{"compound": "In3GaAlN5", "space_group": "Cm", "method": "MACE-MPA-0 (machine-learned potential)", "formation energy per atom [eV/atom]": -0.09}
{"compound": "cubic Ba2ZrPbO6", "space_group": "Fm-3m", "system": "under biaxial strain of -1% in the (001) plane", "method": "DFT-PBE", "theoretical E_g (direct) [eV]": 2.186}
{"compound": "tausonite (SrTiO3)", "method": "TPSS", "remark": "doubtful", "hole eff. mass (directional harmonic avg.) [m_e]": 1.134}
{"compound": "orthorhombic Sr4Fe4O11", "space_group": "Cmmm", "system": "ε_[001] = -2%, uniaxial", "method": "DFT-PBEsol", "mean atomic volume [Å^3/atom]": 11.4, "measured": "unstrained Sr4Fe4O11 (Cmmm): volume = 12.17 Å³/atom (diffraction)"}
{"compound": "rhombohedral YAlO3", "space_group": "R-3c", "system": "shear strain of +2.25% between the [0001] and [1-100] directions", "method": "HSE06@PBE", "theoretical bandgap [eV]": 6.86}
{"compound": "δ-TiN", "system": "+2.25% biaxial strain parallel to (001), zero out-of-plane strain", "method": "DFT-PBE", "remark": "without LO-TO splitting", "maximum zone-center phonon frequency (no LO-TO splitting) [1/cm]": 499}
{"compound": "Zn4S3Te", "space_group": "Cm", "method": "DFT-PBEsol", "theoretical bandgap [eV]": 0.86}
{"compound": "GeSi5", "space_group": "C2/m", "system": "-4.5% uniaxial strain along [010]", "method": "DFT (LDA)", "lattice constant a [Å]": 14.40, "unit-cell edge length b [Å]": 3.660, "unit cell dimension c [Å]": 9.254, "ρ [g/cm³]": 3.014, "mean distance to the closest neighbouring atom [Å]": 2.315, "d_min(Ge–first shell) [Å]": 2.337}
{"compound": "cubic Pt2MnGa", "space_group": "Fm-3m", "method": "DFT-PBEsol", "mean atomic volume [Å^3/atom]": 14.4}
{"compound": "tetragonal Mn2FePd", "space_group": "P4/mmm", "method": "optB88-vdW", "net magnetic moment μ [μB/atom]": 1.99}
{"compound": "trigonal Ga6N3AsP2", "space_group": "P31m", "method": "PET-OMat-S (machine-learned potential)", "formation energy per atom [eV/atom]": -0.16}
{"compound": "SnBiSbTe4", "system": "sheet, +1.5% biaxial strain in its plane", "method": "DFT-PBE", "electron affinity (EA) [eV]": 4.59}
{"compound": "tetragonal BaPd2CSe", "space_group": "P4mm", "system": "+2% biaxial strain parallel to (100), zero out-of-plane strain", "method": "DFT-PBE", "density of states within about 0.2 eV of the Fermi energy [states/eV per atom]": 0.359}
{"compound": "LuScAl2O6", "space_group": "Imm2", "method": "SevenNet-l3i5 (machine-learned potential)", "formation energy per atom [eV/atom]": -3.25}
{"compound": "rhombohedral In3ScO6", "space_group": "R32", "method": "DFT-PBE", "m_e* [m_e]": 0.26}
{"compound": "orthorhombic Pb4C3Ge", "space_group": "Amm2", "system": "under biaxial strain of -2% in the (010) plane", "method": "BLYP", "density of states within about 0.2 eV of the Fermi energy [states/eV per atom]": 0.264, "elastic strain energy [meV atom⁻¹]": 6.185, "mean in-plane stress σ_∥ (positive = tensile) [GPa]": -2.023}